DFT results

crystal	symmetry	case	method	remark	result	measured
Ti2GeO	Cmmm	-	PBEsol	-	density 5.450 g cm⁻³; mean NN distance 2.152 angstrom; cell parameter a 5.458 angstrom; unit-cell edge length b 7.313 angstrom; lattice parameter c 2.814 angstrom; mean bond length between the Ge site and its 8 nearest neighbours 2.718 angstrom	-
ordered Hg₃P₀.₅As₁.₅	R3̄m	-	SevenNet-0 (machine-learned potential)	doubtful: it relaxed to a cell whose proportions differ from the given one's by over 8%	volume 28 Å³ per atom	-
InCuGeSe₄	I4̄	+1% equibiaxial strain in (001)	SevenNet-0+D3(BJ) (machine-learned potential)	-	volume 25 Å³ per atom	-
Na2VFeO4	C2	-	PBE+U	-	volume 11 Å³ per atom	-
anatase TiO₂	-	ε_biax = +2% in the (001) plane, all other strains zero	LDA	-	frequency of the lowest Γ-point optical mode (negative values denote imaginary frequencies) 105.5 1/cm	-
ordered Ga₀.₅In₀.₅N	R3̄m	-1.2% equibiaxial strain in (0001)	PBEsol	-	cell parameter a 3.100 angstrom; lattice parameter c 15.54 angstrom; density 8.185 g cm⁻³; mean NN distance 2.175 angstrom; minimum first-shell distance around In 2.286 angstrom; longest In bond length in the first coordination shell 2.286 angstrom	-
ordered In₀.₇₅Al₀.₂₅Sb	R3m	-	PET-OMAD-S+D3(BJ) (machine-learned potential)	-	volume 32 Å³ per atom	-
Li2PbNP	P4/mmm	on the lattice of Li2PbNAs	PET-OMAD-S (machine-learned potential)	-	bulk modulus 51 GPa	-
NbZrHf₂O₈	Pmm2	+1.2% equibiaxial strain in (010)	LDA	doubtful	near-Fermi-level density of states (DOS, window half-width ≈ 0.4 eV) 0.251 states/eV per atom	-
ordered Ge₁.₅Si₁.₅N₄	Pm	+0.75% equibiaxial strain in (100)	PBE	-	calculated direct band gap 3.071 eV	-
B1 ScN	-	+1.5% uniaxial deformation along [001]	PET-MAD-S 1.6 (machine-learned potential)	-	volume 11 Å³ per atom	unstrained ScN (Fm-3m): volume = 10.94 Å³/atom (diffraction)
Bi₂Se₃	-	atomically thin sheet	HSE06@PBE	-	calculated direct band gap 1.758 eV	-